DFT results

Q: What does r²SCAN+rVV10 with HSE06 band edges give for a rhombohedral CaPdF6(01-12)/rhombohedral Sb2Te2Se(0001) junction?
A: The valence-band offset (CaPdF6 minus Sb2Te2Se) is -4.03 eV and the conduction-band offset (CaPdF6 minus Sb2Te2Se) is 0.200 eV.

Q: What does r²SCAN+rVV10 give for WC-type zirconium monotelluride (11-20) grown on hexagonal titanium(0001)?
A: The work of separation W_sep is 2.83 J m⁻², the shortest nearest-neighbour distance across the interface is 2.67 angstrom and the interfacial contact potential is -1.00 eV.

Q: What does r²SCAN+rVV10 with HSE06 band edges give for R-3m KNdTe2(0001) on P63/mmc MoTe2(0001) (remark: 4f levels left out)?
A: The valence-band offset (KNdTe2 minus MoTe2) is 1.20 eV and the conduction-band offset (KNdTe2 minus MoTe2) is 1.58 eV.

Q: What does r²SCAN+rVV10 give for cubic TmMg(110) grown on orthorhombic AlInN2(100) [wurtzite (11-20)] (remark: this method failed a lab check: work of separation)?
A: The work of separation W_sep is 2.80 J m⁻².

Task: estimate the DFT-r2SCAN result for Fe3Ge (Pm-3m).
Answer: largest atom-resolved magnetic moment 2.73 μB, saturation magnetization 1.85 T, spin polarization ratio at the Fermi energy (absolute value) 19 % and energy gain of the FM state over the most stable alternative spin configuration 157 meV per magnetic atom
When it is measured, the ordered moment is 2.2 μB (for Fe, magnetization and Mossbauer spectroscopy) and the net moment is 1.65 μB/atom (by magnetisation measurements).

Task: estimate the r²SCAN+rVV10 result for Heusler Co2MnGe(100) grown on tetragonal InGaP2(001) [zincblende (100)], coincidence cell 3.
Answer: shortest nearest-neighbour distance across the interface 2.19 angstrom and interface dipole -0.265 eV

Q: What does r²SCAN+rVV10 give for bcc chromium(100) grown on stannite Cu2CdSnTe4(001)?
A: The shortest nearest-neighbour distance across the interface is 2.52 angstrom and the interface dipole is -0.696 eV.

Task: estimate the r²SCAN+rVV10 with HSE06 band edges result for a rhombohedral KPrTe2(10-14)/tetragonal tin dioxide (100) junction (remark: 4f levels left out).
Answer: valence-band offset (KPrTe2 minus SnO2) 3.22 eV and conduction-band offset (KPrTe2 minus SnO2) 1.97 eV

Task: estimate the DFT-r2SCAN result for Hf5Te4 (I4/m).
Answer: cell volume per atom 24.2 Å^3/atom

Task: estimate the r²SCAN+rVV10 result for hexagonal AuSn(10-11) grown on tetragonal hafnium oxide (101).
Answer: shortest nearest-neighbour distance across the interface 2.11 angstrom and interface dipole 0.309 eV

Q: What does r²SCAN+rVV10 with HSE06 band edges give for P-3m1 CaMg2Sb2(0001) on F-43m InP(111)B, fit 2?
A: The valence-band offset (CaMg2Sb2 minus InP) is 0.0222 eV and the conduction-band offset (CaMg2Sb2 minus InP) is -0.185 eV.

Q: What does r²SCAN+rVV10 give for orthorhombic dicobalt silicide (001) grown on rhombohedral RbSmO2(0001)?
A: The shortest nearest-neighbour distance across the interface is 3.42 angstrom and the interface dipole is 3.02 eV.